Simulation summary

ZrSi (No. 225) / DFT-LDA / cell volume per atom 18.6 A^3/atom [lab value: ZrSi (Cmcm): volume 17.49 Å³/atom (diffraction)]
Sr2HfSnO6 (No. 124) / SevenNet-l3i5+D3(BJ) (machine-learned potential) / cell volume per atom 13.6 A^3/atom
CoNiSi2 (P21), -1% uniaxial strain along [001] / DFT (PBE) / cell volume per atom 11.1 A^3/atom
ScYTi2O6 (No. 155), at 4.5 gigapascals / MACE-MPA-0 (machine-learned potential) / cell volume per atom 11.1 A^3/atom
Ge2Si (No. 12), at 8 gigapascals / LAK / cell volume per atom 20.9 A^3/atom
soda niter (NaNO3) / DFT (PBE) / cell volume per atom 13.1 A^3/atom [lab value: volume 12.48 Å³/atom (293 K, diffraction)]
w-BN (P63mc), +1.5% biaxial strain in the (0001) plane / PET-MAD-S 1.6 (machine-learned potential) / cell volume per atom 6.1 A^3/atom [lab value: unstrained BN (F-43m): volume 5.91 Å³/atom (diffraction)]
TiW2NbSi4 (No. 25), uniaxial [100] strain of +0.8% / DFT (PBE) / cell volume per atom 15.3 A^3/atom